formula; space group; method; spin magnetic moment of Mn [μB]; observed
hexagonal Mn5Si3; #193; PBEsol; 1.80; ordered moment 2.3 μB (for Mn, the largest of the sites' moments)